PBE0@PBE run on alpha-plumbous oxide, ultrathin sheet, 2 ML finished: theoretical Eg (direct) = 3.894 eV [experiment: bulk PbO (P4/nmm): smallest direct gap = 2.84 eV (300 K, optical absorption)]
DFT-PBE run on Al2InPAs2(100) surface [#44], 4.1 Å thin film finished: theoretical Eg (direct) = 1.954 eV
GLLB-SC run on indium gallium phosphide In2GaP3 [#156], (11-20) face, 6.1 Å thin film finished: theoretical Eg (direct) = 1.744 eV
DFT-PBE run on wurtzite AlP [P63mc], (10-10) surface, 10.0 Å film finished: theoretical Eg (direct) = 1.936 eV [experiment: bulk AlP (F-43m): smallest direct gap = 3.62 eV (experimental value from Madelung's handbook)]
PBEsol+D3 run on Ga3P2As [P3m1], (11-20) surface, 7.8 Å film finished: theoretical Eg (direct) = 1.476 eV
DFT-PBEsol run on ordered CdSe0.5Te0.5(11-20) surface [#160], 8.9 Å thin film finished: theoretical Eg (direct) = 1.325 eV
HSE03 run on CdZnS2 [R3m], (11-20) surface, 4.0 Å film finished: theoretical Eg (direct) = 3.208 eV
DFT-HSE06 run on B2NP [#160] finished: theoretical Eg (direct) = 2.298 eV
HSE06@PBE run on cadmium dichloride [#166], ultrathin sheet, 1 layer thick finished: theoretical Eg (direct) = 5.327 eV [experiment: bulk CdCl2 (R-3m): band gap = 6.4 eV (single crystal, near-normal-incidence reflectance)]
DFT-PBE run on PbSeO3 [P21/m], (001) surface, 19.2 Å film finished: theoretical Eg (direct) = 3.088 eV [experiment: bulk PbSeO3 (P21/m): band gap = 3.17 eV]
PBE0@PBE run on ordered Cd0.5Zn0.5Te(11-20) surface [#156], 6.6 Å thin film finished: theoretical Eg (direct) = 3.375 eV
HSE06@PBE run on ordered Hf0.5Zr0.5O2(010) surface [#59], 5.4 Å thin film finished: theoretical Eg (direct) = 4.337 eV
HSE06@PBE run on MoWS2Se2 [#8] finished: theoretical Eg (direct) = 1.840 eV [experiment: MoWS2Se2 (alloy, P63/mmc): optical gap = 1.74 eV (nanostructure, UV-Vis absorbance)]
HSE06@PBE run on GeZrO4 [Cmmm] finished: theoretical Eg (direct) = 3.105 eV
HSE06@PBE run on ordered InTe0.5Se0.5 [#8], ultrathin sheet, 1 layer thick finished: theoretical Eg (direct) = 2.128 eV
DFT-r2SCAN run on gallium aluminum arsenide Ga2AlAs3 [#44], (010) face, 12.1 Å thin film finished: theoretical Eg (direct) = 1.752 eV
HSE06@PBE run on lanthanum orthotantalate [#13] finished: theoretical Eg (direct) = 6.158 eV
DFT-PBE run on ordered Sn0.5Ge0.5(11-20) surface [#156], 8.6 Å layer with hydrogen surface passivation finished: theoretical Eg (direct) = 0.734 eV
DFT-PBE run on zinc-blende InSb [F-43m], (110) surface, 6.9 Å film finished: theoretical Eg (direct) = 0.827 eV [experiment: bulk InSb (sphalerite, F-43m): band gap = 0.18 eV (at Γ)]
DFT-PBEsol run on copper zinc oxide CuZnO2, thin (110)-oriented layer, film thickness ca. 8 Å, Miller indices {110} referred to the underlying tetragonal lattice (remark: doubtful: the gap is so narrow that the bands may be crossed or inverted) finished: theoretical Eg (direct) = 0.168 eV
DFT (LDA) run on NbVO5 [Cm] finished: theoretical Eg (direct) = 1.927 eV
HSE06@PBE run on Sn2GeSe6 [#162] finished: theoretical Eg (direct) = 1.362 eV
HSE06@PBE run on monoclinic InSe [C2/m], sheet, 4 layers finished: theoretical Eg (direct) = 1.956 eV [experiment: bulk InSe (hexagonal layered): smallest direct gap = 1.4 eV]
DFT-PBEsol run on ditantalum pentoxide(010) surface [#65], 13.1 Å thin film finished: theoretical Eg (direct) = 1.888 eV [experiment: bulk Ta2O5 (Amm2): band gap = 4.0 eV (powder, diffuse reflectance)]
DFT-r2SCAN run on ordered Ba0.5Sr0.5O [#123] finished: theoretical Eg (direct) = 2.662 eV
DFT-HSE06 run on ordered In0.5Al0.5N(110) surface [#122], 4.9 Å thin film finished: theoretical Eg (direct) = 1.935 eV [experiment: In0.5Al0.5N (alloy, wurtzite, P63mc): optical gap = 2.56 eV (film, sputtered on sapphire, degenerate n-type 10^20-10^21 cm-3, Burstein-Moss shifted)]
DFT-PBE run on Sc2Se3 [Pnma] finished: theoretical Eg (direct) = 0.229 eV [experiment: Sc2Se3 (Fddd): band gap = 2.13 eV]
DFT (LDA) run on elemental silicon-XII(11-20) surface, 11.7 Å layer with hydrogen surface passivation finished: theoretical Eg (direct) = 0.588 eV [experiment: bulk Si (Fd-3m): smallest direct gap = 3.43 eV (0 K, at zone centre)]
WC run on ZnBe3S2Se2(11-20) surface [#160], 7.2 Å thin film finished: theoretical Eg (direct) = 2.865 eV
PBE+D3(BJ)+SOC run on wurtzite GaP [P63mc], (10-10) surface, 13.4 Å film finished: theoretical Eg (direct) = 1.529 eV [experiment: GaP (P63mc): band gap = 2.19 eV (nanostructure, film, 10 K, photoluminescence excitation)]
DFT-PBE run on wurtzite CdS [P63mc], (10-10) surface, 7.2 Å film finished: theoretical Eg (direct) = 1.662 eV [experiment: bulk CdS (P63mc): band gap = 2.42 eV (bulk)]
DFT-HSE06 run on Pb3S2Se(11-20) surface [#164], 8.4 Å thin film finished: theoretical Eg (direct) = 1.888 eV